First-principles data

We ran HSE03 on LaIr2B2N (space group I4/mmm, #139) (uniaxial strain ε = +0.8% along [001]) (remark: without LO-TO splitting) and found that its highest Γ-point phonon frequency is 1073 cm⁻¹.
When Ta2MoSi6 (space group C222, #21) is calculated with MS-B86bl, the mean atomic volume is 14.1 Å³ per atom.
We ran r2SCAN meta-GGA on In4BAs2PSb2 (space group Cm, #8) (-2.4% biaxial strain in (001), no Poisson relaxation) and found that its softest optical mode frequency at q = 0 (negative if unstable) is 27.83 cm⁻¹.
Experimentally, unstrained Ga2O3 (C2/m) has a volume of 10.44 Å³/atom (273 K, diffraction). We ran r2SCAN meta-GGA on alpha-gallia ((10-10) plane strained biaxially by +1%) and found that its mean atomic volume is 9.8 Å³ per atom.
When BaZrCu (space group P4/nmm, #129) (in the BaZrPt lattice) is calculated with BLYP, the electronic density of states near the Fermi level (within about 0.2 eV) is 1.323 states/eV per atom.
We ran PET-OMat-S (machine-learned potential) on Be2Zn (space group Fd-3m, #227) (remark: without LO-TO splitting) and found that its highest Γ-point phonon frequency is 754 cm⁻¹.
When magnesium selenide (space group P42/mnm, #136) is calculated with DFT (PBEsol) (remark: without LO-TO splitting), the highest Γ-point phonon frequency is 310 cm⁻¹.
We ran r2SCAN meta-GGA on InGeGaTe3 (space group I4mm) and found that its softest optical mode frequency at q = 0 (negative if unstable) is -67.19 cm⁻¹.
When Hf3C (space group Immm) is calculated with optB88-vdW, the electronic density of states near the Fermi level (within about 0.4 eV) is 0.772 states/eV per atom.
When In2Al2AsSb3 (space group P3m1, #156) is calculated with TASK, the electron effective mass m* is 0.08 m_0.
When Mg2Zn3S2Te3 (space group R3m, #160) is calculated with r2SCAN meta-GGA, the ρ is 4.347 g/cm³, the average nearest-neighbor distance ⟨dNN⟩ is 2.525 angstrom, the a is 4.205 angstrom, the lattice parameter c is 51.76 angstrom and the ⟨dNN⟩ (Mg site, 4-fold coordination) is 2.612 angstrom.
We ran r2SCAN meta-GGA on ZnAgCu (space group P3m1) and found that its electronic density of states near the Fermi level (within about 0.2 eV) is 0.255 states/eV per atom, its average Fermi velocity is 11.64 10⁵ m/s, its Drude ħω_p (rms average over x, y and z) is 8.864 eV, its ωp (basal plane) is 8.630 eV, its intraband plasma frequency ωp (E ∥ c) is 9.316 eV and its product of resistivity and electron mean free path, averaged over directions is 8.218 10⁻¹⁶ Ω m².
We ran WC on TaWCu2 (space group Pm, #6) and found that its electronic density of states near the Fermi level (within about 0.2 eV) is 0.498 states/eV per atom and its average Fermi velocity is 4.251 10⁵ m/s.
We ran r2SCAN meta-GGA on RhNi3Al4 (space group Im-3m, #229) and found that its λe-ph is 0.398 and its electron mean free path at 300 K is 8.984 nm.
As measured, unstrained B (beta-rhombohedral, R-3m) has an electronic permittivity of 8.4 (polycrystal, short-wavelength side of the 21 um absorption band). As measured, unstrained B (phase not stated) has a refractive index of 3.4. When alpha-rhombohedral elemental boron (uniaxial strain ε = +2.25% along [11-20]) is calculated with DFT (PBEsol), the softest optical mode frequency at q = 0 (negative if unstable) is 487.6 cm⁻¹, the average high-frequency dielectric constant is 9.507 and the static refractive index n(0) averaged over directions is 3.083.
When ZrCoPtZn (space group F-43m, #216) is calculated with HSE06 hybrid DFT, the E_form is -0.79 eV atom⁻¹.
We ran HSE06 hybrid DFT on Nb5Ir (space group Cmmm) (on the lattice of V5Ir) and found that its softest optical mode frequency at q = 0 (negative if unstable) is 170.2 cm⁻¹.
When SrPdSn2Si (space group I4mm, #107) is calculated with PET-OMat-S (machine-learned potential) (remark: without LO-TO splitting), the highest Γ-point phonon frequency is 312 cm⁻¹.
When MgZn4Se5 (space group R3m, #160) is calculated with DFT (PBEsol), the bulk elastic modulus is 61 GPa.
We ran r2SCAN meta-GGA on AlB2N3 (space group Imm2, #44) (uniaxial strain ε = -1.5% along [010]) and found that its a is 2.723 angstrom, its lattice constant b is 8.053 angstrom, its lattice parameter c is 3.939 angstrom, its ρ is 3.484 g/cm³, its average nearest-neighbor distance ⟨dNN⟩ is 1.605 angstrom and its minimum first-shell coordination distance d_min of Al is 1.817 angstrom.
We ran DFT (PBEsol) on RePd2 (space group Cmcm, #63) (remark: without LO-TO splitting) and found that its highest Γ-point phonon frequency is 246 cm⁻¹.
We ran DFT (PBEsol) on Cs2SeI4 (space group I4/mmm, #139) (remark: without LO-TO splitting) and found that its highest Γ-point phonon frequency is 152 cm⁻¹.
We ran r2SCAN meta-GGA on InAl3P3Sb (space group Pmm2, #25) ((001) plane strained biaxially by -3%) and found that its mean atomic volume is 23.1 Å³ per atom.
When Y4S4TeSe (space group C2/m, #12) is calculated with HISS+SOC, the mean atomic volume is 28.9 Å³ per atom.